First-principles data

When unstrained AgCrS2 (R3m) is measured, the volume is 17.93 Å³/atom (4 K, diffraction). According to DFT (PBE), silver chromium disulfide (AgCrS2) in R3m (under uniaxial strain of +2% in the [0001] direction) has a cell volume per atom of 18.5 Å³ per atom. According to PET-OMat-S (machine-learned potential), Ge2 Pb1 Si1 in P-4m2 has a cell volume per atom of 27.1 Å³ per atom. According to rev-vdW-DF2, Mn2P2S3Se3 in Cm (-1% biaxial strain in the (001) plane) has a cell volume per atom of 21.3 Å³ per atom. In the lab, unstrained LiCl (Fm-3m) shows an optical gap of 8.6 eV (lowest absorption peak). According to r2SCAN+D3(BJ), rock-salt LiCl in Fm-3m (+2% biaxial strain in the (001) plane) has a calculated E_g of 7.45 eV. As measured, unstrained NiS (R3m) has a highest zone-centre phonon of 370 cm⁻¹ (Raman). At the SevenNet-l3i5 (machine-learned potential) level, NiAs-type nickel monosulfide (under uniaxial strain of +1% in the [1-100] direction) (remark: without LO-TO splitting) shows a highest Γ-point phonon frequency of 299 cm-1. According to DFT (r2SCAN), Si3GeO8 in Pmmm has a cell volume per atom of 8.2 Å³ per atom. According to DFT (r2SCAN), Br6 Cs2 Pb1 Zn1 in Pmm2 (under an applied pressure of 3 GPa) has a cell volume per atom of 33.1 Å³ per atom. At the DFT (r2SCAN) level, ordered Hf0.25Ti0.75Si0.5Ge0.5 in Pm (under an applied pressure of 6 GPa) shows a calculated E_g of 0.00 eV. At the DFT (PBEsol) level, Hf1 La1 N1 O2 in Pmma (under an applied pressure of 12 GPa) shows a cell volume per atom of 13.0 Å³ per atom. According to DFT (PBEsol), ordered NaCrP0.25As0.75 in Pmm2 (under uniaxial strain of +1.6% in the [001] direction) has an electronic density of states near the Fermi level (within about 0.4 eV) of 0.545 states/eV per atom, an electron spin polarization in an energy window around E_F of -10.20 %, a maximum local spin moment of 2.042 μB, an energy relative to the unstrained structure of 0.896 meV atom⁻¹ and a uniaxial stress (tension positive) of 0.795 GPa. According to DFT (PBE), ordered In0.5Al0.5N in Pmn21 (under an applied pressure of 1.5 GPa) has a cell volume per atom of 13.0 Å³ per atom. According to DFT (PBE), O10 Ta3 V1 in Pm ((001) biaxial strain, ε = +0.8%) has a cell volume per atom of 13.9 Å³ per atom. At the DFT (PBEsol) level, HfGe4SiN8 in R3m (-1.6% biaxial strain in the (10-10) plane) shows a cell volume per atom of 10.0 Å³ per atom. According to hybrid DFT (HSE06), Al1 H6 La1 in R-3m ((0001) biaxial strain, ε = -0.5%) has a calculated E_g of 3.48 eV. According to DFT (r2SCAN), Hf3Nb2O10 in I4/mmm (+1.2% biaxial strain in the (001) plane) has an a-axis length of 3.595 Å, a c-axis lattice parameter of 24.79 Å, a volumetric mass density of 9.136 g cm⁻³, a nearest-neighbor distance averaged over all atoms of 2.179 Å, a minimum first-shell distance around O of 2.172 Å and a first-shell O bond distance (max.) of 2.542 Å. According to DFT (PBEsol), In7P4As3 in Cm (+1.2% biaxial strain in the (001) plane) has an a-axis length of 18.56 Å, a length of lattice vector b of 4.266 Å, a c-axis lattice parameter of 10.26 Å, a volumetric mass density of 5.093 g cm⁻³, a nearest-neighbor distance averaged over all atoms of 2.571 Å and a minimum first-shell distance around P of 2.551 Å. According to MS2, Ga3Al2InN3P3 in P31m (+3% biaxial strain in the (11-20) plane, other dimensions held) has an energy relative to the unstrained structure of 23.84 meV atom⁻¹ and an avg. in-plane stress (+ = tension) of 7.516 GPa. At the DFT (PBEsol) level, Sn3Si3C4Ge2 in P3m1 (remark: doubtful: it includes the strain energy of another functional's geometry) shows a formation energy of 0.45 eV atom⁻¹. At the rev-vdW-DF2 level, ordered Cd0.5Mg0.5S in P-6m2 shows a formation energy of -0.87 eV atom⁻¹. In experiments on unstrained GeTe (R3m), the optical gap is 0.8 eV (crystalline, approximate absorption edge, probably Burstein-shifted above the true gap). At the PBE0@PBE level, α-GeTe in R3m (+0.5% uniaxial strain along [11-20]) shows a calculated E_g of 1.13 eV. At the HSE06@PBE level, ordered Ge0.5Si2.5N4 in R-3m (under an applied pressure of 12 GPa) shows a calculated direct gap E_g,dir of 3.902 eV. According to MACE-MPA-0 (machine-learned potential), tritungsten carbide (W3C) in Pnma ((010) biaxial strain, ε = -0.8%) has an energy relative to the unstrained structure of 2.204 meV atom⁻¹ and an avg. in-plane stress (+ = tension) of -3.252 GPa. According to PET-OMat-S (machine-learned potential), silicon dioxide (SiO2) in Cc ([100]–[010] shear strain: +3.6%) has an energy relative to the unstrained structure of 1.694 meV atom⁻¹ and a τ_shear of 0.963 GPa. According to DFT (PBEsol), C5 Ta2 Ti2 V1 in R-3m (+1.5% biaxial (0001) strain at constant perpendicular cell length) (remark: doubtful: the k-mesh, or the interpolation on it, may be too coarse) has an electronic density of states near the Fermi level (within about 0.2 eV) of 0.359 states/eV per atom. At the EAM (force field) level, Al1 Cu6 Ni1 in R-3m shows a cell volume per atom of 12.8 Å³ per atom. Experimentally, RbBr (Fm-3m) has a band gap of 7.7 eV (single crystal). According to PBEsol+D3, rock-salt rubidium bromide in Fm-3m has a calculated direct gap E_g,dir of 4.356 eV. At the PBE+D2 level, a 2D sheet of F1 H3 O1 shows an IP of 8.89 eV. In experiments on unstrained GeS2 (I-42d), the volume is 22.88 Å³/atom (diffraction). At the DFT (PBE) level, germanium(IV) sulfide (GeS2) in I-42d (under uniaxial strain of +1% in the [110] direction) shows a cell volume per atom of 25.5 Å³ per atom. According to DFT (PBEsol), S2 Se1 Sn3 in P-3m1 (keeping the Pb3S2Se lattice) has a C44 of 37.96 GPa, a Poisson's ratio (Hill) of 0.222, a polycrystalline P-wave velocity of 3.917 km/s, a shear sound speed (polycrystalline) of 2.342 km/s and a θ_D^el of 258.6 K. According to PW91, B1 zirconium mononitride has an electronic density of states near the Fermi level (within about 0.2 eV) of 0.343 states/eV per atom and an average Fermi velocity of 9.967 10⁵ m/s. At the MACE-MPA-0 (machine-learned potential) level, Cd1 S5 Te1 Zn5 in P3m1 shows a bulk modulus B_0 of 57 GPa. At the PBE+U level, Y2FeO4 in Pbca shows a formation energy of -3.23 eV atom⁻¹.